First-principles data

We ran DFT-PBE on ordered MnPS1.5Se1.5 [R3] and found that its magnetization M is 0.00 μB per atom.
We ran PBE+D3(BJ) on Cu3Zn3OS5 [P3m1] (at 3 GPa) and found that its N(E) within ~0.4 eV of EF is 0.233 states/eV per atom.
We ran DFT-PBEsol on anti-CdCl2-type dicesium oxide (+2.4% biaxial strain in the (0001) plane) and found that its E(ε) − E(0) is 3.181 meV atom⁻¹ and its mean in-plane normal stress in the tension-positive convention is 0.597 GPa.
When a 2D form of GST-124 (GeSb2Te4) is calculated with DFT-r2SCAN (remark: doubtful), the VBM depth below vacuum is 4.68 eV.
When Cu2Si [P6_3/mmc] (at 6 GPa) is calculated with DFT (LDA), the volume is 11.4 Å^3/atom.
When NbVN2 [P3m1] (+0.5% biaxial strain in the (0001) plane) is calculated with PET-OMAD-S (machine-learned potential), the volume is 9.6 Å^3/atom.
When ordered CuIn0.5Ga0.5O2 [P-3m1] (+1% biaxial strain in the (10-10) plane) is calculated with DFT-PBE (remark: doubtful: the gap is so narrow that the bands may be inverted), the electron effective mass m* is 0.43 m_e.
We ran DFT-r2SCAN on GeZnO2 [P3m1] and found that its volume is 15.3 Å^3/atom.
We ran DFT-r2SCAN on NbRu [P4/mmm] (+0.5% uniaxial strain along [110]) and found that its N(E) within ~0.2 eV of EF is 1.069 states/eV per atom and its Fermi velocity averaged over the Fermi surface is 4.953 10⁵ m/s.
We ran DFT-PBE on a 2D form of Hf6S10TeSe (+3% biaxial strain in its plane) and found that its conduction band minimum below the vacuum level is 4.91 eV.
When rock-salt carborundum (+3% biaxial strain in the (001) plane) is calculated with GFN1-xTB (tight binding), the computed band gap Eg is 1.79 eV. When unstrained SiC (6H, P63mc) is measured, the band gap is 2.9 eV (300 K, indirect).
We ran DFT (LDA) on YGaAl2N4 [P3m1] and found that its directional harmonic mean hole mass ⟨1/mh*⟩⁻¹ is 0.792 m_e.
When Ti2Co2GeSi [P-6] (+1.5% uniaxial strain along [0001]) is calculated with DFT-PBEsol, the N(E) within ~0.4 eV of EF is 0.743 states/eV per atom, the E(ε) − E(0) is 1.590 meV atom⁻¹ and the stress along the uniaxial loading direction (positive for tension) is 2.994 GPa.
When titanium(IV) oxide (TiO2) [P2_1/c] (on the lattice of HfO2) is calculated with DFT-PBEsol, the computed band gap Eg is 2.57 eV. Measurements on unstrained TiO2 (phase not stated) find a band gap of 3.0 eV (bulk).
When β-MoSi2 [P6222] (+1.2% biaxial strain in the (0001) plane) is calculated with DFT-PBEsol (remark: doubtful: the gap is so narrow that the bands may be crossed or inverted), the computed band gap Eg is 0.03 eV.
We ran DFT-PBEsol on thortveitite-type magnesium diarsenate (-0.8% uniaxial strain along [100]) and found that its lattice parameter along the a axis is 6.422 Å, its lattice constant b is 8.638 Å, its c is 4.808 Å, its calculated density is 3.956 g/cm³, its mean nearest-neighbour distance is 1.766 Å and its shortest bond length from Mg to its first coordination sphere is 2.044 Å. Experimentally, Mg2As2O7 (C2/m) has a = 6.567, b = 8.524, c = 4.739 Å (X-ray diffraction, on the paper's own axes). Experimentally, unstrained Mg2As2O7 (thortveitite type, C2/m) has a density of 4.004 g/cm³ (X-ray density).
When Sc4Se3Te3 [Cm] is calculated with DFT (LDA), the ΔHf is -1.37 eV atom⁻¹.
When ordered Ca0.5Sr0.5O2 [I422] is calculated with MACE-MPA-0 (machine-learned potential), the lowest optical phonon frequency at Γ (imaginary shown as negative) is 155.6 cm⁻¹.
We ran DFT-r2SCAN on ordered Ba0.5Sr0.5Zr0.5Ti0.5O3 [F-43m] (-1% biaxial strain in the (001) plane) and found that its calculated density is 5.768 g/cm³, its mean nearest-neighbour distance is 2.150 Å, its shortest bond length from O to its first coordination sphere is 1.952 Å, its d_max from O to its first coordination shell is 2.100 Å and its perpendicular strain ε⊥ along the (001) normal is 0.608 %.
We ran DFT-PBEsol on ordered W0.4Mo0.6 [C2/m] (+1.5% uniaxial strain along [100]) and found that its volume is 15.6 Å^3/atom.
When WZrS4 [P2221] is calculated with MS2 (remark: doubtful: it includes the strain energy of another functional's geometry), the energy per atom referenced to the I-4 atomic arrangement is -36.38 meV atom⁻¹.
When In2GaPSb2 [I-4m2] (+2% uniaxial strain along [001], other dimensions held) is calculated with DFT-r2SCAN (remark: without LO-TO splitting), the highest Γ-point phonon frequency is 283 cm⁻¹.
When CdSiN2 [R3m] is calculated with PBEsol+D3(BJ), the ΔHf is -0.26 eV atom⁻¹.
We ran DFT-PBE on ordered Ga0.6Al0.4P [R3m] and found that its volume is 20.9 Å^3/atom.